Relaxed structures from a DFT study of Re on As's site in As2Se3 (C2/m)

They can include metastable forms and reference structures, such as a clean host or a free molecule. Learned potentials proposed many of the starting structures, and made any amorphous part.

A periodic cell (As39ReSe60, charge -1, atomic moments summing to 0.9 μB), relaxed in r2SCAN+rVV10:
100
Lattice="-13.6814 0 -0.0324 -6.0329 9.333 -9.487 -6.0329 -9.333 -9.487" pbc="T T T"
Se -13.893 0.002 -18.645
As -16.239 -0.01 -17.672
Se -18.697 -0.01 -16.257
Se -11.831 -1.851 -16.222
Se -11.836 1.881 -16.249
Se -15.468 -1.9 -15.826
Se -22.268 0.008 -15.808
Se -15.448 1.833 -15.787
As -10.823 -3.73 -14.899
As -17.702 -1.897 -14.877
As -10.814 0.003 -14.864
As -17.699 1.859 -14.907
As -10.851 3.749 -14.905
As -14.18 -3.753 -13.63
As -14.12 -0.003 -13.598
As -20.609 2.086 -13.633
As -14.078 3.726 -13.603
As -21.204 -1.478 -13.079
Se -9.518 -5.625 -12.68
Se -16.408 -3.753 -12.677
Se -16.358 0.021 -12.68
Se -9.197 1.759 -12.681
Se -16.306 3.737 -12.666
Se -9.464 5.588 -12.677
Se -9.843 -1.926 -12.475
Se -13.118 -5.587 -12.265
Se -19.826 3.976 -12.279
Se -13.192 -1.885 -12.214
Se -13.066 1.839 -12.244
Se -13.066 5.593 -12.245
Se -20.028 -3.768 -12.113
Se -19.734 0.488 -12.02
Re -8.464 -0.175 -11.189
As -15.604 -1.855 -10.856
As -8.73 -7.481 -10.794
As -15.572 -5.608 -10.811
As -8.723 -3.842 -10.806
As -15.516 1.893 -10.776
As -8.668 3.724 -10.85
As -15.538 5.602 -10.799
As -8.724 7.462 -10.79
Se -10.778 -0.055 -9.974
Se -10.981 3.672 -9.915
Se -11.068 -7.465 -9.81
Se -17.908 -5.613 -9.837
Se -17.954 -1.831 -9.835
Se -17.838 1.936 -9.777
Se -17.86 5.606 -9.805
Se -11.047 7.445 -9.827
Se -11.112 -3.783 -9.74
Se -7.849 -1.859 -9.374
Se -7.814 1.657 -9.404
Se -14.678 -7.452 -9.179
Se -7.843 -5.606 -9.177
Se -14.718 -3.718 -9.2
Se -14.68 -0.023 -9.195
Se -14.613 3.744 -9.175
Se -14.665 7.481 -9.162
Se -7.83 5.578 -9.147
As -10.13 -1.886 -8.26
As -10.08 1.747 -8.339
As -17.016 -7.462 -8.194
As -10.205 -5.586 -8.167
As -17.048 -3.714 -8.238
As -17.018 0.011 -8.212
As -16.951 3.765 -8.157
As -10.153 5.552 -8.188
As -16.988 7.487 -8.17
Se -12.622 -5.578 -6.8
Se -12.631 -1.856 -6.791
Se -5.813 0.014 -6.773
Se -12.618 1.831 -6.841
Se -5.761 3.733 -6.804
Se -12.653 5.568 -6.764
Se -5.832 -3.731 -6.75
Se -16.262 -5.578 -6.357
Se -16.27 -1.86 -6.358
Se -9.358 -3.751 -6.322
Se -9.361 -0.02 -6.344
Se -16.229 1.868 -6.322
Se -9.364 3.72 -6.337
Se -16.225 5.658 -6.303
As -11.619 3.678 -5.453
As -11.606 -3.704 -5.426
As -4.82 -1.853 -5.406
As -11.616 0.002 -5.449
As -4.796 1.874 -5.404
As -14.862 -3.599 -4.166
As -8.055 -1.871 -4.119
As -14.897 0.055 -4.131
As -8.075 1.857 -4.131
As -14.892 3.814 -4.09
Se -10.286 -1.874 -3.183
Se -3.466 -0.008 -3.171
Se -10.303 1.852 -3.191
Se -13.878 -1.794 -2.769
Se -7.05 -0.001 -2.758
Se -13.904 1.878 -2.761
As -9.519 0.004 -1.317
Se -11.851 0.001 -0.348

A periodic cell (As39ReSe60, charge +1, atomic moments summing to 2.6 μB), relaxed in r2SCAN+rVV10:
100
Lattice="-13.6814 0 -0.0324 -6.0329 9.333 -9.487 -6.0329 -9.333 -9.487" pbc="T T T"
Se -13.878 0.001 -18.648
As -16.21 0.002 -17.683
Se -11.835 -1.863 -16.243
Se -18.679 0 -16.239
Se -11.837 1.865 -16.244
Se -15.426 -1.869 -15.822
Se -22.273 0.001 -15.824
Se -15.428 1.869 -15.821
As -10.864 -3.744 -14.882
As -17.664 -1.876 -14.888
As -10.83 0.001 -14.87
As -17.665 1.874 -14.889
As -10.868 3.746 -14.885
As -20.929 -1.94 -13.727
As -20.926 1.94 -13.724
As -14.073 -3.737 -13.6
As -14.094 -0.001 -13.595
As -14.073 3.736 -13.6
Se -9.487 -5.603 -12.666
Se -16.315 -3.738 -12.691
Se -16.336 -0.002 -12.673
Se -16.314 3.735 -12.689
Se -9.488 5.601 -12.663
Se -9.415 -1.8 -12.593
Se -9.412 1.799 -12.595
Se -19.915 -3.752 -12.322
Se -19.913 3.753 -12.32
Se -13.078 -5.601 -12.23
Se -13.089 -1.858 -12.217
Se -20.093 -0.001 -12.228
Se -13.089 1.855 -12.216
Se -13.077 5.599 -12.231
Re -8.665 -0.001 -10.926
As -8.705 -7.479 -10.807
As -15.54 -5.605 -10.82
As -8.687 -3.789 -10.795
As -15.536 -1.867 -10.824
As -15.534 1.864 -10.825
As -8.689 3.785 -10.797
As -15.538 5.6 -10.82
As -8.704 7.473 -10.805
Se -10.924 0.002 -9.857
Se -11.037 -7.462 -9.827
Se -17.88 -5.598 -9.839
Se -11.027 -3.728 -9.829
Se -17.891 -1.875 -9.83
Se -17.889 1.878 -9.829
Se -11.025 3.727 -9.831
Se -17.878 5.597 -9.838
Se -11.036 7.463 -9.827
Se -7.87 -1.778 -9.305
Se -7.868 1.775 -9.305
Se -14.673 -7.465 -9.187
Se -7.823 -5.59 -9.165
Se -14.674 -3.726 -9.196
Se -14.674 0 -9.192
Se -14.672 3.725 -9.196
Se -7.824 5.589 -9.164
Se -14.672 7.464 -9.187
As -17.01 -7.467 -8.215
As -10.168 -5.61 -8.187
As -17.014 -3.711 -8.235
As -10.164 -1.874 -8.196
As -17.004 0.001 -8.198
As -10.162 1.879 -8.193
As -17.012 3.713 -8.235
As -10.168 5.613 -8.186
As -17.009 7.47 -8.214
Se -12.625 -5.594 -6.78
Se -5.801 -3.73 -6.765
Se -12.604 -1.865 -6.791
Se -5.801 0.001 -6.763
Se -12.605 1.869 -6.789
Se -5.799 3.733 -6.766
Se -12.624 5.595 -6.778
Se -16.248 -5.613 -6.279
Se -9.378 -3.728 -6.341
Se -16.24 -1.862 -6.348
Se -9.372 0.001 -6.33
Se -16.239 1.862 -6.346
Se -9.379 3.73 -6.339
Se -16.243 5.614 -6.278
As -11.614 -3.73 -5.403
As -4.8 -1.865 -5.392
As -11.606 0.001 -5.405
As -4.797 1.866 -5.39
As -11.614 3.731 -5.4
As -14.905 -3.707 -4.17
As -14.903 3.706 -4.172
As -8.046 -1.866 -4.121
As -14.883 0.001 -4.146
As -8.046 1.864 -4.121
Se -10.285 -1.866 -3.195
Se -3.443 -0.002 -3.168
Se -10.285 1.863 -3.195
Se -13.888 -1.863 -2.782
Se -13.888 1.861 -2.781
Se -7.051 -0.002 -2.742
As -9.5 -0.004 -1.33
Se -11.844 -0.001 -0.337

A periodic cell (As39ReSe60, charge +3, atomic moments summing to 0.9 μB), relaxed in r2SCAN+rVV10 with forces of up to 0.12 eV/Å left:
100
Lattice="-13.6814 0 -0.0324 -6.0329 9.333 -9.487 -6.0329 -9.333 -9.487" pbc="T T T"
Se -13.912 0.002 -18.624
As -16.263 -0.008 -17.666
Se -11.879 -1.85 -16.251
Se -18.722 -0.001 -16.237
Se -11.878 1.867 -16.241
Se -15.469 -1.864 -15.832
Se -22.313 0.004 -15.788
Se -15.473 1.889 -15.839
As -10.92 -3.735 -14.892
As -17.711 -1.866 -14.873
As -10.878 0.007 -14.875
As -17.709 1.852 -14.866
As -10.909 3.744 -14.878
As -20.959 -1.924 -13.69
As -20.982 1.938 -13.693
As -14.108 -3.733 -13.583
As -14.13 0.007 -13.585
As -14.078 3.743 -13.565
Se -16.362 -3.731 -12.708
Se -16.381 0.01 -12.697
Se -16.351 3.755 -12.738
Se -9.523 -5.578 -12.617
Se -9.53 5.596 -12.627
Se -9.441 -1.786 -12.527
Se -9.45 1.785 -12.53
Se -19.973 -3.757 -12.279
Se -19.966 3.762 -12.293
Se -13.133 -5.597 -12.206
Se -13.144 -1.848 -12.194
Se -20.154 0.004 -12.188
Se -13.135 1.856 -12.19
Se -13.117 5.605 -12.185
As -8.73 -7.517 -10.788
As -15.582 -5.604 -10.805
As -8.78 -3.832 -10.802
As -15.593 -1.863 -10.835
Re -8.731 -0.032 -10.823
As -15.59 1.863 -10.809
As -8.779 3.805 -10.791
As -15.58 5.616 -10.798
As -8.725 7.484 -10.787
Se -11.08 -7.473 -9.832
Se -17.937 -5.603 -9.809
Se -11.105 -3.711 -9.804
Se -17.957 -1.873 -9.819
Se -10.919 -0.002 -9.816
Se -17.952 1.877 -9.816
Se -11.086 3.721 -9.8
Se -17.933 5.615 -9.813
Se -11.067 7.466 -9.826
Se -7.892 -1.753 -9.347
Se -7.913 1.774 -9.317
Se -14.711 -7.444 -9.189
Se -14.72 -3.71 -9.221
Se -14.719 0.013 -9.218
Se -14.722 3.721 -9.201
Se -7.875 5.582 -9.152
Se -14.711 7.464 -9.187
Se -7.888 -5.572 -9.147
As -17.048 -7.463 -8.203
As -10.235 -5.676 -8.188
As -17.073 -3.707 -8.236
As -17.061 0.008 -8.203
As -17.069 3.724 -8.227
As -10.218 5.648 -8.171
As -17.053 7.473 -8.199
As -10.234 -1.95 -8.13
As -10.197 1.931 -8.13
Se -5.843 -3.727 -6.776
Se -12.522 -1.884 -6.85
Se -5.862 0.001 -6.81
Se -12.602 1.875 -6.774
Se -5.858 3.739 -6.788
Se -12.672 5.606 -6.756
Se -12.685 -5.614 -6.733
Se -9.458 -3.708 -6.356
Se -16.292 -5.604 -6.257
Se -16.294 -1.849 -6.342
Se -9.394 0 -6.32
Se -16.309 1.863 -6.332
Se -9.423 3.738 -6.333
Se -16.299 5.611 -6.27
As -4.861 -1.859 -5.421
As -11.598 0.023 -5.364
As -4.879 1.867 -5.426
As -11.653 3.765 -5.365
As -11.658 -3.795 -5.336
As -14.936 3.719 -4.152
As -14.947 -3.713 -4.15
As -8.072 -1.854 -4.084
As -14.914 0.01 -4.132
As -8.081 1.86 -4.106
Se -10.323 -1.855 -3.183
Se -10.334 1.858 -3.211
Se -3.471 0.013 -3.13
Se -13.915 -1.858 -2.779
Se -13.921 1.867 -2.762
Se -7.09 0.005 -2.72
As -9.549 -0.002 -1.323
Se -11.89 0.008 -0.32

A periodic cell (As19ReSe30, atomic moments summing to 1.7 μB), relaxed in r2SCAN+rVV10 with forces of up to 0.21 eV/Å left:
50
Lattice="-0.8078 0 9.4708 6.8407 -9.333 0.0162 6.8407 9.333 0.0162" pbc="T T T"
Se 4.932 1.658 0.237
Se 5.091 -5.639 0.346
Se 5.078 5.547 0.398
Se 11.859 -0.025 0.462
As 3.125 -1.514 0.617
As 2.558 1.961 1.198
As 9.561 -3.73 1.337
As 9.619 3.718 1.272
As 9.556 -0.026 1.357
Se 6.994 -3.753 2.681
Se 6.927 0.007 2.706
Se 7.01 3.775 2.691
Se 7.042 -7.517 2.79
Se 7.198 7.461 2.753
Se 10.166 -1.848 3.305
Se 10.163 1.841 3.257
Se 3.372 3.702 3.274
Se 3.491 -3.755 3.426
Se 3.478 0.001 3.459
As 7.886 1.903 4.046
As 7.991 -5.611 4.125
As 7.894 -1.872 4.052
As 1.152 -0.054 4.169
As 8.018 5.604 4.161
As 4.643 -5.658 5.191
As 4.671 -2.037 5.194
As 4.537 1.627 5.157
As 11.72 -0.044 5.489
As 4.959 5.568 5.534
Se 9.517 -3.745 6.387
Se 2.557 -1.926 6.426
Se 9.473 -0.059 6.418
Se 9.368 3.638 6.386
Se 5.776 -3.877 6.529
Se 2.525 1.722 6.515
Se 5.762 -7.483 6.752
Se 5.418 -0.064 6.773
Se 5.766 3.725 6.884
Se 5.876 7.479 6.862
As 3.558 -3.896 8.088
As 10.247 1.783 8.141
As 3.518 3.745 8.149
Re 3.277 -0.161 8.152
As 10.285 -1.899 8.257
Se 0.814 0.278 9.002
Se 8.071 5.752 9.138
Se 7.828 -5.543 9.245
Se 7.948 -1.915 9.177
Se 7.889 1.912 9.221
Se 4.692 -1.968 9.422

A periodic cell (As19ReSe30, charge -2), relaxed in r2SCAN+rVV10 with forces of up to 0.13 eV/Å left:
50
Lattice="-0.8078 0 9.4708 6.8407 -9.333 0.0162 6.8407 9.333 0.0162" pbc="T T T"
Se 5.021 1.547 0.098
Se 11.761 -0.083 0.214
Se 5.034 -5.685 0.26
Se 4.996 5.563 0.277
Se 5.135 -1.748 0.514
As 2.722 1.687 1.199
As 9.541 -3.808 1.272
As 9.42 -0.004 1.267
As 9.639 3.816 1.294
As 2.702 -1.85 1.491
Se 7.054 -7.481 2.504
Se 7.02 -3.82 2.64
Se 7.044 -0.039 2.746
Se 7.077 3.731 2.786
Se 7.115 7.453 2.828
Se 3.552 -3.748 3.205
Se 10.216 -1.963 3.175
Se 10.3 1.804 3.194
Se 3.428 3.644 3.192
Se 3.435 -0.026 3.277
As 7.958 -5.735 3.934
As 7.955 -1.942 4.04
As 8.106 1.91 4.148
As 1.198 -0.046 4.173
As 8.168 5.519 4.183
As 4.61 5.591 5.245
As 11.486 0.019 5.341
As 4.763 -5.526 5.383
As 5.161 1.939 5.45
As 4.594 -1.53 5.892
Se 1.95 -1.788 6.21
Se 9.332 3.714 6.178
Se 9.293 -3.89 6.292
Se 9.28 -0.078 6.256
Se 2.903 1.564 6.369
Se 5.694 -7.507 6.706
Se 5.744 -3.755 6.743
Se 5.866 3.884 6.687
Se 5.563 7.432 6.688
Se 5.952 0.218 7.086
Re 3.559 -0.425 7.876
As 10.058 -1.923 8.069
As 3.393 3.603 8.143
As 3.339 -3.05 8.177
As 10.187 1.906 8.243
Se 7.928 -5.757 9.091
Se 1.274 -0.166 9.064
Se 7.746 -1.95 9.184
Se 7.823 1.897 9.227
Se 7.9 5.712 9.27

A periodic cell (As39ReSe60, charge -2), relaxed in r2SCAN+rVV10:
100
Lattice="-13.6814 0 -0.0324 -6.0329 9.333 -9.487 -6.0329 -9.333 -9.487" pbc="T T T"
Se -13.937 0.002 -18.686
As -16.274 0.043 -17.721
Se -11.905 2.021 -16.422
Se -18.733 0.004 -16.27
Se -11.854 -1.912 -16.085
Se -15.502 -1.891 -15.902
Se -22.343 -0.01 -15.841
Se -15.475 1.831 -15.836
As -10.985 3.704 -14.952
As -17.717 -1.878 -14.892
As -17.718 1.869 -14.929
As -10.796 -3.825 -14.832
As -10.808 -0.143 -14.681
As -14.213 -3.765 -13.627
As -14.182 0.005 -13.59
As -20.643 1.972 -13.574
As -14.096 3.731 -13.586
As -21.191 -1.491 -13.128
Se -10.112 -1.752 -12.813
Se -9.527 -5.553 -12.727
Se -16.444 -3.755 -12.725
Se -16.408 0.011 -12.683
Se -16.332 3.729 -12.675
Se -9.476 5.521 -12.66
Se -9.219 1.611 -12.625
Se -13.139 -5.572 -12.257
Se -19.987 -3.667 -12.223
Se -13.298 -1.893 -12.157
Se -13.11 1.826 -12.233
Se -19.85 3.858 -12.223
Se -13.108 5.598 -12.227
Se -19.81 0.276 -11.95
Re -8.558 -0.375 -11.144
As -15.648 -1.88 -10.862
As -8.715 -7.359 -10.795
As -8.649 -3.129 -10.752
As -8.703 3.665 -10.841
As -15.611 5.609 -10.819
As -8.76 7.452 -10.794
As -15.609 -5.626 -10.747
As -15.546 1.858 -10.728
Se -11.091 -7.398 -9.852
Se -10.849 -0.151 -9.917
Se -11.023 3.615 -9.919
Se -17.94 -5.585 -9.835
Se -17.899 5.55 -9.798
Se -11.084 7.448 -9.85
Se -11.059 -3.603 -9.722
Se -18.01 -1.842 -9.748
Se -17.87 1.889 -9.74
Se -7.903 1.568 -9.408
Se -7.885 -5.598 -9.251
Se -14.726 -7.434 -9.184
Se -14.744 -3.716 -9.195
Se -14.713 -0.055 -9.217
Se -14.654 3.712 -9.175
Se -7.87 5.561 -9.16
Se -7.763 -1.709 -9.064
Se -14.746 7.497 -9.138
As -10.171 1.734 -8.369
As -10.158 -5.529 -8.279
As -17.087 -3.719 -8.192
As -17.078 -0.021 -8.16
As -10.183 5.578 -8.175
As -17.219 -7.454 -8.111
As -10.227 -1.861 -8.054
As -16.979 3.752 -8.129
As -17.061 7.5 -8.139
Se -12.664 -5.569 -6.751
Se -12.615 -1.861 -6.758
Se -12.661 1.84 -6.8
Se -12.67 5.585 -6.775
Se -5.842 -3.672 -6.735
Se -5.737 3.666 -6.709
Se -5.755 0.003 -6.643
Se -9.399 3.73 -6.371
Se -16.34 -5.643 -6.32
Se -9.365 -3.767 -6.292
Se -16.244 -1.902 -6.339
Se -16.17 1.858 -6.29
Se -16.216 5.642 -6.323
Se -9.424 0.023 -6.233
As -11.61 -3.761 -5.371
As -11.669 0.046 -5.367
As -11.634 3.708 -5.446
As -4.792 -1.862 -5.329
As -4.656 1.899 -5.209
As -14.886 -3.685 -4.132
As -8.109 -1.857 -4.108
As -14.906 0.051 -4.129
As -8.094 1.854 -4.092
As -14.932 3.86 -4.125
Se -10.329 -1.887 -3.159
Se -3.468 -0.036 -3.22
Se -10.333 1.87 -3.176
Se -13.917 -1.85 -2.751
Se -13.94 1.912 -2.762
Se -7.088 0.006 -2.723
As -9.578 0.054 -1.244
Se -11.929 -0.01 -0.324

A periodic cell (As19ReSe30, charge -2), relaxed in r2SCAN+rVV10 with forces of up to 0.19 eV/Å left:
50
Lattice="-0.8078 0 9.4708 6.8407 -9.333 0.0162 6.8407 9.333 0.0162" pbc="T T T"
Se 5.026 -1.737 0.16
Se 5.011 1.75 0.154
Se 5.01 -5.601 0.358
Se 11.785 0.01 0.385
Se 5.006 5.621 0.36
As 2.761 -1.809 1.264
As 2.757 1.829 1.273
As 9.546 -3.72 1.351
As 9.498 0.011 1.419
As 9.549 3.741 1.361
Se 7.026 -3.82 2.703
Se 6.941 0.007 2.726
Se 7.027 3.833 2.698
Se 7.105 -7.491 2.776
Se 7.111 7.505 2.772
Se 3.461 0.008 3.229
Se 3.518 -3.716 3.255
Se 10.142 -1.864 3.259
Se 10.143 1.876 3.255
Se 3.519 3.733 3.256
As 8.084 -5.693 4.101
As 7.765 -1.924 4.06
As 1.243 0.008 4.133
As 7.753 1.938 4.061
As 8.084 5.707 4.098
As 5.051 -2.019 5.206
As 5.054 2.038 5.191
As 4.772 -5.668 5.34
As 4.769 5.679 5.337
As 11.522 0.005 5.404
Se 9.396 -3.731 6.321
Se 9.4 3.748 6.324
Se 2.76 -1.782 6.387
Se 9.307 0.007 6.395
Se 2.76 1.788 6.4
Se 5.864 -3.817 6.646
Se 5.865 3.831 6.64
Se 5.746 -7.512 6.719
Se 5.595 0.013 6.708
Se 5.741 7.525 6.719
Re 3.443 -0.002 7.888
As 3.391 -3.754 8.171
As 10.133 -1.846 8.198
As 10.135 1.862 8.194
As 3.385 3.768 8.163
Se 7.923 -5.621 9.133
Se 7.924 5.636 9.138
Se 7.841 -1.895 9.226
Se 1.214 0.009 9.155
Se 7.845 1.908 9.229

A periodic cell (As19ReSe30, charge -1, atomic moments summing to 0.9 μB), relaxed in r2SCAN+rVV10:
50
Lattice="-0.8078 0 9.4708 6.8407 -9.333 0.0162 6.8407 9.333 0.0162" pbc="T T T"
Se 5.013 -1.757 0.181
Se 5.011 1.758 0.183
Se 5.028 5.597 0.346
Se 5.024 -5.596 0.35
Se 11.814 0.001 0.396
As 9.556 -3.722 1.331
As 2.751 -1.832 1.323
As 2.751 1.835 1.325
As 9.551 3.724 1.338
As 9.523 0.006 1.389
Se 7.032 -3.815 2.697
Se 6.937 -0.003 2.679
Se 7.026 3.814 2.696
Se 7.115 -7.49 2.797
Se 7.117 7.492 2.794
Se 10.135 1.86 3.249
Se 3.514 -3.758 3.303
Se 10.142 -1.861 3.254
Se 3.521 -0.001 3.273
Se 3.52 3.749 3.308
As 8.078 -5.641 4.135
As 7.813 -1.896 4.051
As 1.288 0 4.144
As 7.797 1.892 4.051
As 8.077 5.638 4.13
As 4.99 -1.983 5.21
As 4.99 1.979 5.199
As 4.787 -5.637 5.367
As 11.591 -0.001 5.443
As 4.783 5.635 5.36
Se 9.412 -3.716 6.343
Se 9.413 3.713 6.345
Se 2.734 -1.764 6.377
Se 9.359 0 6.394
Se 2.73 1.763 6.381
Se 5.85 -3.795 6.678
Se 5.59 -0.003 6.731
Se 5.849 3.79 6.67
Se 5.759 -7.501 6.774
Se 5.759 7.501 6.768
Re 3.418 0.002 7.946
As 3.391 -3.749 8.187
As 10.154 -1.857 8.2
As 10.152 1.857 8.199
As 3.395 3.745 8.18
Se 7.914 -5.659 9.186
Se 7.846 -1.915 9.213
Se 1.213 -0.001 9.203
Se 7.843 1.907 9.214
Se 7.91 5.659 9.185

A periodic cell (As39ReSe60, charge -1, atomic moments summing to 0.9 μB), relaxed in r2SCAN+rVV10:
100
Lattice="-13.6814 0 -0.0324 -6.0329 9.333 -9.487 -6.0329 -9.333 -9.487" pbc="T T T"
Se -13.951 0.008 -18.657
As -16.291 0.005 -17.674
Se -18.795 -0.012 -16.348
Se -11.885 -1.858 -16.191
Se -11.888 1.854 -16.19
Se -15.548 -1.859 -15.843
Se -22.315 -0.004 -15.841
Se -15.583 1.856 -15.838
As -17.845 -1.893 -14.971
As -17.881 1.882 -14.952
As -10.898 -3.739 -14.857
As -10.905 3.734 -14.855
As -10.835 -0.002 -14.809
As -20.793 -1.95 -13.781
As -20.782 1.944 -13.802
As -14.196 -3.745 -13.632
As -14.197 -0.002 -13.599
As -14.185 3.737 -13.629
Se -9.536 -5.603 -12.69
Se -16.414 -3.719 -12.674
Se -16.44 -0.001 -12.658
Se -16.408 3.725 -12.679
Se -9.521 5.604 -12.681
Se -9.364 -1.754 -12.64
Se -9.362 1.752 -12.625
Se -13.17 -5.586 -12.252
Se -19.953 -3.768 -12.295
Se -19.925 3.765 -12.338
Se -13.166 5.584 -12.254
Se -13.185 -1.847 -12.234
Se -20.185 0.003 -12.233
Se -13.186 1.849 -12.235
Re -8.715 -0.001 -11.02
As -8.778 -7.463 -10.801
As -15.63 -5.596 -10.828
As -8.74 -3.712 -10.809
As -15.629 -1.859 -10.841
As -15.632 1.86 -10.84
As -8.733 3.716 -10.821
As -15.631 5.585 -10.833
As -8.767 7.448 -10.797
Se -11.071 3.702 -9.871
Se -11.11 -7.447 -9.837
Se -17.959 -5.606 -9.837
Se -11.098 -3.7 -9.848
Se -17.977 -1.887 -9.835
Se -10.964 0.002 -9.838
Se -17.981 1.881 -9.835
Se -17.956 5.598 -9.84
Se -11.104 7.432 -9.829
Se -7.96 -1.758 -9.314
Se -7.979 1.757 -9.302
Se -14.756 -7.461 -9.196
Se -7.901 -5.586 -9.18
Se -14.761 -3.729 -9.198
Se -14.765 0.003 -9.191
Se -14.761 3.726 -9.201
Se -7.874 5.604 -9.191
Se -14.754 7.463 -9.199
As -17.083 -7.469 -8.197
As -10.235 -5.582 -8.197
As -17.088 -3.718 -8.228
As -10.257 -1.837 -8.22
As -17.094 0.002 -8.215
As -10.259 1.842 -8.226
As -17.091 3.721 -8.226
As -10.22 5.589 -8.196
As -17.081 7.472 -8.2
Se -12.692 5.555 -6.862
Se -12.723 -5.555 -6.837
Se -12.712 -1.854 -6.796
Se -12.73 1.863 -6.76
Se -5.872 -3.745 -6.744
Se -5.886 0 -6.745
Se -5.866 3.74 -6.744
Se -16.323 -1.863 -6.366
Se -16.321 1.859 -6.366
Se -16.308 -5.619 -6.31
Se -9.434 -3.756 -6.32
Se -9.465 0.004 -6.321
Se -9.44 3.755 -6.293
Se -16.305 5.611 -6.313
As -11.691 -3.72 -5.446
As -4.867 -1.863 -5.384
As -11.714 0.005 -5.419
As -4.863 1.865 -5.378
As -11.68 3.722 -5.418
As -14.939 -3.711 -4.175
As -14.953 3.705 -4.16
As -8.145 -1.873 -4.138
As -14.957 0.001 -4.141
As -8.146 1.868 -4.137
Se -10.369 -1.867 -3.193
Se -3.514 0 -3.177
Se -10.373 1.869 -3.193
Se -13.951 -1.857 -2.782
Se -7.14 -0.001 -2.756
Se -13.955 1.855 -2.775
As -9.587 -0.007 -1.337
Se -11.922 -0.004 -0.334

A periodic cell (As19ReSe30, charge +4), relaxed in HSE06 with forces of up to 0.12 eV/Å left:
50
Lattice="-0.8078 0 9.4708 6.8407 -9.333 0.0162 6.8407 9.333 0.0162" pbc="T T T"
Se 5.065 -1.741 0.144
Se 5.059 1.756 0.135
Se 4.969 -5.64 0.299
Se 11.8 -0.004 0.33
Se 4.976 5.639 0.285
As 9.519 -3.594 1.283
As 9.486 -0.003 1.328
As 9.515 3.587 1.286
As 2.756 -2.092 1.36
As 2.753 2.096 1.352
Se 6.954 -0.003 2.625
Se 7.343 -7.476 2.668
Se 6.997 -3.758 2.681
Se 6.985 3.753 2.675
Se 7.341 7.47 2.661
Se 3.394 -3.71 3.185
Se 10.148 -1.876 3.192
Se 10.143 1.879 3.183
Se 3.401 3.699 3.184
Se 3.587 -0.006 3.375
As 7.888 -1.871 3.995
As 7.88 1.868 3.988
As 7.996 -5.548 4.106
As 7.985 5.543 4.097
As 1.392 0 4.172
As 4.785 -1.866 5.361
As 4.783 1.858 5.357
As 4.885 -5.612 5.475
As 11.719 0.004 5.46
As 4.883 5.617 5.464
Se 9.445 -3.784 6.325
Se 9.47 0.008 6.293
Se 9.446 3.794 6.346
Se 2.64 -1.77 6.467
Se 2.636 1.764 6.455
Se 5.812 -7.487 6.82
Se 5.78 -3.771 6.789
Se 5.6 -0.003 6.809
Se 5.768 3.77 6.788
Se 5.809 7.489 6.815
As 3.322 -3.87 8.124
As 3.33 3.867 8.111
As 10.181 -1.784 8.171
Re 3.396 -0.004 8.241
As 10.181 1.778 8.175
Se 7.856 -5.634 9.236
Se 7.859 -1.861 9.162
Se 7.859 1.847 9.16
Se 7.858 5.642 9.229
Se 1.328 -0.001 9.257

A periodic cell (As19ReSe30, charge +3, net moment 1 μB), relaxed in HSE06:
50
Lattice="-0.8078 0 9.4708 6.8407 -9.333 0.0162 6.8407 9.333 0.0162" pbc="T T T"
Se 5.039 -1.777 0.135
Se 5.038 1.786 0.132
Se 4.96 -5.62 0.309
Se 11.765 -0.001 0.315
Se 4.97 5.622 0.297
As 9.516 -3.617 1.282
As 9.485 -0.003 1.317
As 9.508 3.611 1.276
As 2.785 -2.022 1.403
As 2.795 2.015 1.412
Se 7.29 -7.468 2.709
Se 7.016 -3.751 2.702
Se 6.97 -0.001 2.697
Se 7 3.747 2.701
Se 7.295 7.463 2.7
Se 10.171 1.863 3.14
Se 3.413 -3.733 3.194
Se 10.176 -1.853 3.151
Se 3.427 3.73 3.206
Se 3.57 -0.004 3.325
As 7.929 -1.872 4.023
As 7.922 1.871 4.019
As 8.02 -5.552 4.113
As 8.008 5.544 4.109
As 1.367 0.002 4.154
As 4.816 -1.897 5.387
As 4.808 1.893 5.379
As 4.862 5.613 5.443
As 4.87 -5.612 5.452
As 11.704 0.003 5.457
Se 9.443 -3.741 6.273
Se 9.454 0.006 6.301
Se 9.449 3.751 6.279
Se 2.634 -1.774 6.428
Se 2.629 1.77 6.423
Se 5.803 -7.489 6.801
Se 5.796 -3.755 6.775
Se 5.59 -0.001 6.823
Se 5.792 3.754 6.763
Se 5.798 7.491 6.794
As 10.147 -1.826 8.149
As 3.334 -3.818 8.177
Re 3.343 -0.004 8.17
As 10.146 1.814 8.15
As 3.339 3.814 8.173
Se 7.849 -1.903 9.145
Se 7.848 1.888 9.137
Se 7.9 -5.69 9.268
Se 1.285 0.001 9.256
Se 7.891 5.694 9.252

A periodic cell (As19ReSe30, charge +2, net moment 2 μB), relaxed in HSE06 with forces of up to 0.19 eV/Å left:
50
Lattice="-0.8078 0 9.4708 6.8407 -9.333 0.0162 6.8407 9.333 0.0162" pbc="T T T"
Se 5.036 -1.772 0.145
Se 5.038 1.775 0.134
Se 5.003 -5.6 0.316
Se 11.798 -0.002 0.349
Se 5.01 5.599 0.304
As 9.553 -3.675 1.319
As 2.798 -1.905 1.35
As 9.527 0.004 1.341
As 2.799 1.913 1.344
As 9.545 3.68 1.319
Se 7.184 -7.484 2.713
Se 7.038 -3.766 2.691
Se 6.977 -0.002 2.709
Se 7.03 3.762 2.692
Se 7.177 7.483 2.717
Se 10.194 -1.851 3.21
Se 10.191 1.849 3.198
Se 3.445 -3.748 3.258
Se 3.515 -0.005 3.312
Se 3.451 3.736 3.255
As 7.943 -1.886 4.023
As 7.94 1.882 4.019
As 8.038 -5.604 4.083
As 1.281 -0.002 4.092
As 8.033 5.6 4.082
As 4.794 -1.934 5.321
As 4.801 1.926 5.32
As 4.819 -5.619 5.42
As 4.824 5.618 5.411
As 11.663 0.001 5.456
Se 9.436 -3.746 6.338
Se 9.431 3.744 6.348
Se 2.645 -1.786 6.433
Se 9.431 0.003 6.356
Se 2.651 1.784 6.429
Se 5.78 -3.759 6.716
Se 5.782 3.756 6.713
Se 5.779 -7.48 6.773
Se 5.578 -0.004 6.771
Se 5.781 7.482 6.765
Re 3.387 0.001 8.089
As 3.344 -3.828 8.189
As 10.163 -1.821 8.178
As 10.161 1.823 8.177
As 3.348 3.831 8.178
Se 7.874 -1.912 9.19
Se 1.239 -0.002 9.234
Se 7.873 1.9 9.191
Se 7.923 -5.66 9.255
Se 7.918 5.664 9.251
